Compound & Symmetry & System & Method & Remark & net magnetic moment μ [μ_B/atom] & expt. \\
\hline
tetragonal Al$_3$Cu$_7$Ru$_2$ & No. 119 & - & r²SCAN & - & 0.09 & - \\
cubic Fe$_2$GaTi & No. 225 & (001) plane strained biaxially by -0.75% & PBEsol & - & 0.22 & - \\
orthorhombic Co$_6$ScZr$_5$ & No. 71 & ferromagnetic & r²SCAN & - & 0.44 & - \\
alpha-NiMoO4 & C2/m & +1.6% biaxial strain in the (100) plane & r²SCAN+rVV10 & - & 0.33 & - \\
WCo3 & R-3m & - & PBEsol & - & 0.15 & - \\
monoclinic Cu$_2$GeMnS$_2$Te$_2$ & No. 5 & - & r²SCAN & - & 0.62 & - \\
Cu4O3 & I41/amd & +1.5% uniaxial strain along [100], other dimensions held & PBEsol & - & 0.13 & - \\
B27 iron monoboride & - & - & v2-sregTM & - & 0.61 & saturation moment per atom = 0.55 μB (beta-FeB type, 4 K, magnetometry) \\
CoFeBi2O8 & Cmmm & +1.5% biaxial strain in the (100) plane & HSE06 & - & 0.40 & - \\
stannite-type CuInMn$_2$Se$_4$ & - & -1% axial strain in the [110] direction & PBEsol & - & 0.00 & - \\
tetragonal LiNi$_5$P & No. 123 & +1.5% axial strain in the [110] direction & HSE06 & doubtful: the cells may be in different spin or electronic states, so their differences needn't come from the stated change & 0.16 & - \\
CrIr3 & P63/mmc & +0.75% uniaxial strain along [0001] & r²SCAN & - & 0.24 & - \\
orthorhombic CuFeSi & No. 63 & P = 8 GPa & PBEsol & - & 0.00 & - \\
orthorhombic Ba$_3$O$_9$RuTiZr & No. 38 & - & HSE06 & - & 0.13 & - \\
tetragonal MnPd$_2$Pt$_9$ & No. 123 & at the lattice parameters of MnCo$_2$Pt$_9$ & AM05 & doubtful & 0.35 & - \\
monoclinic Hf$_2$S$_5$SeV & No. 8 & P = 1 GPa & PBEsol & - & 0.11 & - \\